First-principles data

Within DFT-PBEsol, Ta2AsP in P-6m2 (+3% uniaxial strain along [11-20]) (remark: without LO-TO splitting) is found to have a highest phonon wavenumber at q = 0 (without LO–TO splitting) of 375 cm^-1. Ni$_{2}$PdSi$_{4}$Ti in Pm, no. 6 was studied in PET-OMat-S (machine-learned potential) (remark: without LO-TO splitting), where its highest phonon wavenumber at q = 0 (without LO–TO splitting) equals 416 cm^-1. Within PET-OMat-S (machine-learned potential), AsGaInSb in R3m, no. 160 (remark: without LO-TO splitting) is found to have a highest phonon wavenumber at q = 0 (without LO–TO splitting) of 228 cm^-1. zircon lutetium vanadate (+3% uniaxial strain parallel to [001]) was studied in PET-OMat-S (machine-learned potential) (remark: without LO-TO splitting), where its highest phonon wavenumber at q = 0 (without LO–TO splitting) equals 871 cm^-1. In the lab, unstrained LuVO4 (I41/amd) shows a highest zone-centre phonon of 899 cm⁻¹ (Raman). Within GFN1-xTB (tight binding), ordered Sn$_{0.25}$Si$_{0.25}$Ge$_{0.5}$ in I$\bar{4}$2d, no. 122 (+2% uniaxial strain parallel to [001]) (remark: without LO-TO splitting) is found to have a highest phonon wavenumber at q = 0 (without LO–TO splitting) of 351 cm^-1. ordered CdS$_{0.5}$Se$_{0.5}$ in P$\bar{4}$m2, no. 115 was studied in MACE-MPA-0 (machine-learned potential) (remark: without LO-TO splitting), where its highest phonon wavenumber at q = 0 (without LO–TO splitting) equals 227 cm^-1. Within PET-OMAD-S (machine-learned potential), MoTa$_{3}$ in P4/mmm, no. 123 ((001) in-plane biaxial strain of -1.5%) (remark: without LO-TO splitting) is found to have a highest phonon wavenumber at q = 0 (without LO–TO splitting) of 214 cm^-1. Within Stillinger-Weber (force field), HgCdSe2 in P3m1 (+1.5% shear strain between [1-100] and [0001]) (remark: without LO-TO splitting) is found to have a highest phonon wavenumber at q = 0 (without LO–TO splitting) of 249 cm^-1. Within DFT-r2SCAN, α-nickel monosulfide in P6$_{3}$/mmc, no. 194 (remark: without LO-TO splitting) is found to have a highest phonon wavenumber at q = 0 (without LO–TO splitting) of 296 cm^-1. In the lab, NiS (R3m) shows a highest zone-centre phonon of 370 cm⁻¹ (Raman). CLaOSc in R3m, no. 160 was studied in MACE-MPA-0 (machine-learned potential) (remark: without LO-TO splitting), where its highest phonon wavenumber at q = 0 (without LO–TO splitting) equals 513 cm^-1. Pb3S2Se in P-3m1 was studied in MACE-MPA-0 (machine-learned potential) (remark: without LO-TO splitting), where its highest phonon wavenumber at q = 0 (without LO–TO splitting) equals 253 cm^-1. Within Stillinger-Weber (force field), Cd$_{3}$S$_{2}$Se$_{3}$TeZn$_{3}$ in P31m, no. 157 (remark: without LO-TO splitting) is found to have a highest phonon wavenumber at q = 0 (without LO–TO splitting) of 418 cm^-1. antiperovskite Ca$_{3}$OPb in Pm$\bar{3}$m, no. 221 (under 1 GPa) was studied in PET-OMAD-S (machine-learned potential) (remark: without LO-TO splitting), where its highest phonon wavenumber at q = 0 (without LO–TO splitting) equals 290 cm^-1. Within DFT-PBEsol, barium diiodide in Fm$\bar{3}$m, no. 225 (remark: without LO-TO splitting) is found to have a highest phonon wavenumber at q = 0 (without LO–TO splitting) of 81 cm^-1. Within DFT-PBEsol, pyrochlore yttrium hafnate (under 16 GPa) (remark: without LO-TO splitting) is found to have a highest phonon wavenumber at q = 0 (without LO–TO splitting) of 861 cm^-1. GeO$_{8}$Sc$_{4}$ in C2/m, no. 12 was studied in SevenNet-l3i5+D3(BJ) (machine-learned potential) (remark: without LO-TO splitting), where its highest phonon wavenumber at q = 0 (without LO–TO splitting) equals 687 cm^-1. Within PET-MAD-S 1.6 (machine-learned potential), IrInP in F-43m (remark: without LO-TO splitting) is found to have a highest phonon wavenumber at q = 0 (without LO–TO splitting) of 200 cm^-1. Within DFT-PBEsol, MoN$_{2}$Zr in P$\bar{3}$m1, no. 164 (remark: without LO-TO splitting) is found to have a highest phonon wavenumber at q = 0 (without LO–TO splitting) of 572 cm^-1. Within GFN1-xTB (tight binding), ordered In$_{0.875}$Al$_{0.125}$N in Pm, no. 6 (remark: without LO-TO splitting) is found to have a highest phonon wavenumber at q = 0 (without LO–TO splitting) of 477 cm^-1. tetragonal zirconium oxide sulfide was studied in DFT-r2SCAN (remark: without LO-TO splitting), where its highest phonon wavenumber at q = 0 (without LO–TO splitting) equals 570 cm^-1. Within DFT-r2SCAN, D022 Ga$_{3}$Nb (remark: without LO-TO splitting) is found to have a highest phonon wavenumber at q = 0 (without LO–TO splitting) of 249 cm^-1. An atomically thin sheet of tantalum(IV) sulfide (in-plane strain: +4%, biaxial) was studied in DFT-PBEsol (remark: without LO-TO splitting), where its highest phonon wavenumber at q = 0 (without LO–TO splitting) equals 383 cm^-1. Within DFT-r2SCAN, C15 CaPd$_{2}$ in Fd$\bar{3}$m, no. 227 (under 4 GPa) (remark: without LO-TO splitting) is found to have a highest phonon wavenumber at q = 0 (without LO–TO splitting) of 271 cm^-1. yttrium orthoniobate in Cmmm, no. 65 was studied in DFT-PBE (remark: without LO-TO splitting), where its highest phonon wavenumber at q = 0 (without LO–TO splitting) equals 763 cm^-1. Experiment gives YNbO4 (M fergusonite (monoclinic), C2/c) a highest zone-centre phonon of 815 cm⁻¹ (powder, Raman-active modes only, Raman spectroscopy). NaAu2 in Fd-3m was studied in DFT-PBEsol (remark: without LO-TO splitting), where its highest phonon wavenumber at q = 0 (without LO–TO splitting) equals 208 cm^-1. Au$_{2}$Ga in P6$_{3}$/mmc, no. 194 was studied in MACE-MPA-0 (machine-learned potential) (remark: without LO-TO splitting), where its highest phonon wavenumber at q = 0 (without LO–TO splitting) equals 147 cm^-1. Within DFT-PBEsol, Bi$_{2}$Y in Cmce, no. 64 (remark: without LO-TO splitting) is found to have a highest phonon wavenumber at q = 0 (without LO–TO splitting) of 138 cm^-1. Within PET-OMat-S (machine-learned potential), cubic titanium monocarbide (under biaxial strain of +3% in the (111) plane, other dimensions fixed) (remark: without LO-TO splitting) is found to have a highest phonon wavenumber at q = 0 (without LO–TO splitting) of 419 cm^-1. An atomically thin sheet of niobium disulphide was studied in PET-OMat-S (machine-learned potential) (remark: without LO-TO splitting), where its highest phonon wavenumber at q = 0 (without LO–TO splitting) equals 374 cm^-1. Within PET-OMat-S (machine-learned potential), Ni$_{3}$RuSn$_{4}$ in R3, no. 146 (remark: without LO-TO splitting) is found to have a highest phonon wavenumber at q = 0 (without LO–TO splitting) of 208 cm^-1. Within PET-MAD-S 1.6 (machine-learned potential), ordered Ta$_{0.5}$Nb$_{0.5}$C in P$\bar{6}$m2, no. 187 (remark: without LO-TO splitting) is found to have a highest phonon wavenumber at q = 0 (without LO–TO splitting) of 694 cm^-1. Within PET-MAD-S 1.6 (machine-learned potential), AgAlCu in Imma, no. 74 (remark: without LO-TO splitting) is found to have a highest phonon wavenumber at q = 0 (without LO–TO splitting) of 325 cm^-1.